First-principles data

Compound, Space group, System, Theory, Volume [Å³/atom], measured
rhombohedral In₇P₂As₅, R3m, -, GGA-PBEsol, 27.4, -
Ta3VO10, Amm2, -, GGA-PBE, 16.8, -
trigonal HfSi₅C₆, P3m1, -, GGA-PBE, 11.4, -
monoclinic BiSbSeTe₂, Cm, -2.4% strain applied along the [100] axis, PBE+D3(BJ), 30.5, -
hexagonal TaNbN₂, P6̄m2, -, GGA-PBEsol, 10.6, -
rhombohedral GaAl₆As₆Sb, R3m, -, GFN1-xTB (tight binding), 22.6, -
bismuth-I, -, -, GGA-PBEsol, 34.4, volume = 35.39 Å³/atom (diffraction)
tetragonal CdSnO₂, P4mm, at 2 GPa, PET-OMat-S+D3(BJ) (machine-learned potential), 15.8, -
orthorhombic Mg₃B₂O₆, Pnnm, (010) in-plane biaxial strain of -1.5%, PET-MAD-S 1.6 (machine-learned potential), 9.1, unstrained Mg3B2O6 (Pnnm): volume = 9.29 Å³/atom (diffraction)
trigonal ScTaS₂, P3̄m1, (112̄0) in-plane biaxial strain of +3%, SevenNet-l3i5 (machine-learned potential), 17.0, -
orthorhombic W₂O₃S₃, Cmm2, at 4 GPa, PET-OMAD-S (machine-learned potential), 19.2, -
cubic Al₄PN₃, P4̄3m, -, r2SCAN meta-GGA, 12.6, -
orthorhombic SnSi, Pmma, -, GGA-PBEsol, 26.6, -
paraguanajuatite (bismuth(III) selenide), -, -, GFN1-xTB (tight binding), 25.7, volume = 28.38 Å³/atom (diffraction)
trigonal GaB₅N₅P, P3m1, -, rev-vdW-DF2, 9.3, -
cubic germanium selenide, -, -, DFT-LDA, 21.0, GeSe (Pnma): volume = 22.91 Å³/atom (diffraction)
tetragonal Fe₂Co₃Pt₃, P4̄m2, (001) in-plane biaxial strain of -1.6%, CHGNet 0.3.0 (machine-learned potential), 12.9, -
triclinic NiAsP₃, P1̄, -, GGA-PBE, 16.8, -
trigonal SbAlNAs, P3m1, -, SCAN, 20.3, -
InGa3Se2S2, P3m1, +2% biaxial strain in the (0001) plane, PBE+D3(BJ), 25.0, -
rhombohedral Ag₂TaNbO₆, R3, -, PET-MAD-S 1.6 (machine-learned potential), 12.1, -
rhombohedral VMn₃O₈, R3̄m, +1.5% strain applied along the [112̄0] axis, PBE+D3(BJ), 11.0, -
rhombohedral Hf₄C₃N, R3̄m, (0001) in-plane biaxial strain of -0.5%, PET-OMAD-S (machine-learned potential), 12.0, -
rhombohedral Al₂SeTe₂, R3̄m, -, DFT-LDA, 24.7, -